DFT results

GGA-PBEsol predicts that Au₄Cu₃In in I4/mmm, No. 139 has an energy of formation of -0.08 eV per atom.
r²SCAN gives Au₃AlSbBi in P2₁/m, No. 11 (remark: doubtful: it includes the strain energy of another functional's geometry) an energy of formation of -0.08 eV per atom.
TASK gives ordered ZnInAsSe₀.₅S₀.₅ in Pm, No. 6 a calculated band gap of 1.37 eV.
HSE06 predicts that SiO₂ in Imma, No. 74 has a density of 2.959 g/cm³, a mean distance to the nearest neighbour of 1.613 Å, a lattice constant a of 3.477 Å, a lattice constant b of 6.184 Å, a lattice constant c of 12.55 Å and a mean distance from the Si site to its first shell of neighbours of 1.680 Å. Experimentally, SiO2 (phase not stated) has a density of 2.65 g/cm³ (crystalline).
WC predicts that AuZnInSe₃ in Cm, No. 8 (remark: doubtful: it includes the strain energy of another functional's geometry) has an energy of formation of -0.38 eV per atom.
r²SCAN gives C40 TiSi2 in P6222 (+0.5% uniaxial strain along [1-100]) a volume of 14.0 Å³ per atom. Measurements on unstrained TiSi2 (Fddd) find a volume of 14.14 Å³/atom (diffraction).
MS1 gives Rh₅Co in P4/mmm, No. 123 (-3% [001] uniaxial strain) a net moment of 0.00 μB per atom.
r²SCAN gives CaAg₂Ge₂ in I4/mmm, No. 139 (+3% (001) biaxial strain) a volume of 21.0 Å³ per atom. Experiment gives unstrained CaAg2Ge2 (I4/mmm) a volume of 20.49 Å³/atom (diffraction).
GGA-PBEsol predicts that HfAlNbN3 in P-3m1 (P-3m1 order with 0% unlike pairs) has an energy of formation of -1.39 eV per atom.
PBEsol+DMFT predicts that Pd₅Mn₂Sb in I4/mmm, No. 139 (remark: not the ground state) has a largest lasting moment of a d shell in the paramagnet of 3.936 μB and a largest instantaneous moment of a d shell of 4.027 μB.
MACE-MPA-0 (machine-learned potential) predicts that NbMo₃S₂Se₆ in P3m1, No. 156 (remark: doubtful: it includes the strain energy of another functional's geometry) has an energy of formation of -0.73 eV per atom.
r²SCAN predicts that CrRuIrGa in R3m, No. 160 (-2% [11̄00] uniaxial strain) (remark: doubtful: the average over energy may be far from the value at the Fermi level itself, and can even change the other way) has a density of states within about 0.4 eV of the Fermi level of 0.271 states/eV per atom.
HSE06+D3(BJ) gives C₁₆H₈N₂ in P1̄, No. 2 (under 1 GPa) a calculated band gap of 2.00 eV.
optB88-vdW gives Mg2IrZnO6 in R3 (remark: doubtful: it includes the strain energy of another functional's geometry) an energy of formation of -1.90 eV per atom.
r²SCAN predicts that V₃WCN₂ in Imm2, No. 44 (-2.4% (010) biaxial strain) (remark: doubtful) has an energy relative to the unstrained cell of 30.25 meV/atom.
MACE-MPA-0 (machine-learned potential) predicts that Ba₇ScBi₂O₂ in I4/mmm, No. 139 has a shear modulus (Hill average) of 11.79 GPa, a Young's modulus (Hill average) of 29.35 GPa, an elastic constant C11 of 43.02 GPa, an elastic constant C12 of 15.93 GPa, an elastic constant C13 of 10.89 GPa and an elastic constant C33 of 22.24 GPa.
GGA-PBEsol gives Mn5Si2Al in I4/mmm a volume of 11.1 Å³ per atom.
MACE-MPA-0 (machine-learned potential) gives FeMg₆Ge₂ in P6̄2m, No. 189 a shear modulus (Hill average) of 26.84 GPa, a Young's modulus (Hill average) of 68.42 GPa, an elastic constant C11 of 92.39 GPa, an elastic constant C12 of 32.34 GPa, an elastic constant C13 of 36.46 GPa and an elastic constant C33 of 64.95 GPa.
MACE-MPA-0 (machine-learned potential) gives Sn2Cd2S3Te in P4mm an energy of formation of -0.36 eV per atom.
r²SCAN gives Hf₂WAl₂Ga in C2/m, No. 12 a lattice constant a of 9.043 Å, a lattice constant b of 5.253 Å, a lattice constant c of 5.297 Å, a density of 10.66 g/cm³, a mean distance to the nearest neighbour of 2.768 Å and a β of the conventional cell of 124.7 °.
r²SCAN predicts that TiSn2 in Fddd (on the lattice of MoSn2) has a mean distance to the nearest neighbour of 2.805 Å and a mean distance from the Ti site to its 10 nearest neighbours of 2.834 Å.
r²SCAN+D3(BJ) predicts that ordered AlTe₀.₂₅Se₀.₅S₀.₂₅ in P3m1, No. 156 has a volume of 25.6 Å³ per atom.
r²SCAN gives Ru₂CoNiAl₄ in P4/mmm, No. 123 (P4/mmm ordering, 100% unlike pairs) a density of states within about 0.4 eV of the Fermi level of 0.265 states/eV per atom.
r²SCAN gives La₂SbSe in Fd3̄m, No. 227 a volume of 31.8 Å³ per atom.